compound & space group & system & theory & remark & volume [Å³/atom] & expt. \\
\hline
GaAlAs2 & Cm & - & DFT-r2SCAN & - & 22.8 & - \\
AgCuCdSiTe4 & I-4 & +1.6% biaxial strain in the (001) plane & DFT-HSE06 & - & 30.2 & - \\
Co4In3Ni3 & P3m1 & - & PET-OMat-S (machine-learned potential) & - & 14.9 & - \\
La2Zr2O7 pyrochlore & - & +2.4% biaxial strain in the (111) plane & PET-OMat-S (machine-learned potential) & - & 15.0 & unstrained La2Zr2O7 (Fd-3m): volume 14.35 Å³/atom (diffraction) \\
Pt3CuSi6 & R-3m & - & PET-OMat-S (machine-learned potential) & - & 16.0 & - \\
Sr4AsBr5 & C2/m & - & PET-MAD-S 1.6 (machine-learned potential) & - & 36.4 & - \\
Al3LuSc2O9 & P3m1 & - & DFT-r2SCAN & - & 11.7 & - \\
In5N2Sb3 & Imm2 & - & PET-OMAD-S (machine-learned potential) & - & 25.2 & - \\
Mn3P & I-4 & -1.6% uniaxial strain along [001] & DFT-r2SCAN & doubtful & 12.8 & unstrained Mn3P (I-4): volume 12.13 Å³/atom (diffraction) \\
Mn2GeCl6 & P-31m & - & rev-vdW-DF2 & - & 23.4 & - \\
C16H8N2 & P-1 & at 3 GPa & r²SCAN+D4 & - & 8.8 & C16H8N2 (P-1) at ambient pressure: volume 10.40 Å³/atom (293 K, diffraction) \\
SnSi4C5 & P3m1 & - & SCAN & - & 11.4 & - \\
NpSbSe & P4/nmm & - & DFT (LDA) & - & 23.0 & - \\
Pb2SnCd2Se5 & I4mm & - & PET-OMat-S (machine-learned potential) & - & 27.3 & - \\
AgInS2 & Amm2 & - & SevenNet-l3i5 (machine-learned potential) & - & 25.5 & AgInS2 (R-3m): volume 19.76 Å³/atom (diffraction) \\
Ca2HgC3N6 & C2/m & - & PET-OMAD-S (machine-learned potential) & - & 14.1 & - \\
OsRhPtNi & Pmmm & +1.2% biaxial strain in the (010) plane & DFT-PBEsol & - & 13.4 & - \\
SnO & Cmce & at 6 GPa & PET-OMat-S+D3(BJ) (machine-learned potential) & doubtful: it relaxed to a cell whose proportions differ from the given one's by over 8% & 14.9 & SnO (P4/nmm) at ambient pressure: volume 17.46 Å³/atom (diffraction) \\
W2N3 & P63/mmc & +3.6% uniaxial strain along [0001] & r²SCAN+D3(BJ) & - & 11.5 & - \\
SrIr2B2 & Fddd & +4.5% biaxial strain in the (001) plane & DFT-r2SCAN & - & 16.0 & unstrained SrIr2B2 (Fddd): volume 15.19 Å³/atom (diffraction) \\
Mg2Hg2ZnSe5 & Imm2 & - & DFT-r2SCAN & - & 26.8 & - \\
Hf2ZrW3N6 & P-62m & - & PET-OMat-S (machine-learned potential) & - & 11.1 & - \\
BaSrPt2Si2 & P-6m2 & - & DFT-r2SCAN & - & 24.4 & - \\
C11H17NO3 & P1 & at 4 GPa & r²SCAN+D3(BJ) & - & 6.9 & C11H17NO3 (P1) at ambient pressure: volume 8.79 Å³/atom (150 K, diffraction) \\